First-principles data

With r²SCAN, we obtain for Ba2YCu3O8 in P4/mmm an a-axis lattice constant of 3.884 Å and a unit-cell edge length c of 11.42 Å.

Calculations on tetragonal scheelite BiVO4 with r²SCAN yield an a-axis lattice constant of 5.122 Å and a unit-cell edge length c of 11.62 Å. In the lab, it shows a = 5.147, c = 11.722 Å (tetragonal scheelite type).

Calculations on Mg3ZnO4 in Cmmm with PBEsol yield an a-axis lattice constant of 5.971 Å, a b-axis lattice constant of 8.453 Å and a unit-cell edge length c of 2.993 Å.

With PBE, we obtain for C substituting for N (next to 1 Al and 5 Sc) in Sc5AlN6 in C2/m (16.7% C) an a-axis lattice constant of 16.50 Å, a b-axis lattice constant of 3.156 Å, a unit-cell edge length c of 5.514 Å, a mean dopant–neighbour distance over the 6 closest atoms of 2.264 Å and an atomic volume change ΔΩ/Ω_0 of 2.031 %.

With PBE, we obtain for a Mg_Sc center in La3ScGe3 in No. 187 (substituted fraction x = 1/4) an a-axis lattice constant of 4.674 Å, a unit-cell edge length c of 10.62 Å, a mean dopant–neighbour distance over the 3 closest atoms of 2.675 Å and an atomic volume change ΔΩ/Ω_0 of -0.553 %.

With PBEsol, we obtain for a Ge_Sb center in ordered Ga0.5Al0.5P0.5Sb0.5 in No. 160 (dopant: Ge, 25%) an a-axis lattice constant of 4.020 Å, a unit-cell edge length c of 20.29 Å, a mean dopant–neighbour distance over the 4 closest atoms of 2.441 Å and an atomic volume change ΔΩ/Ω_0 of -3.636 %.

With r2SCAN+D3(BJ), we obtain for an As_Se center in ordered MoSe0.5Te1.5 in No. 156 (substituted fraction x = 1/4) an a-axis lattice constant of 3.489 Å, a unit-cell edge length c of 13.60 Å, a mean dopant–neighbour distance over the 3 closest atoms of 2.529 Å and an atomic volume change ΔΩ/Ω_0 of -0.857 %.

With PBE, we obtain for K2MnTe2 in No. 72 an a-axis lattice constant of 7.496 Å, a b-axis lattice constant of 14.31 Å, a unit-cell edge length c of 7.004 Å, a crystal density of 3.434 g cm⁻³, an average nearest-neighbour interatomic distance of 3.087 Å and a mean interatomic distance between manganese and its 4 nearest neighbouring atoms of 2.760 Å. Measurements on K2MnTe2 (Ibam) find a = 7.478, b = 14.105, c = 6.873 Å (diffraction, on the paper's own axes).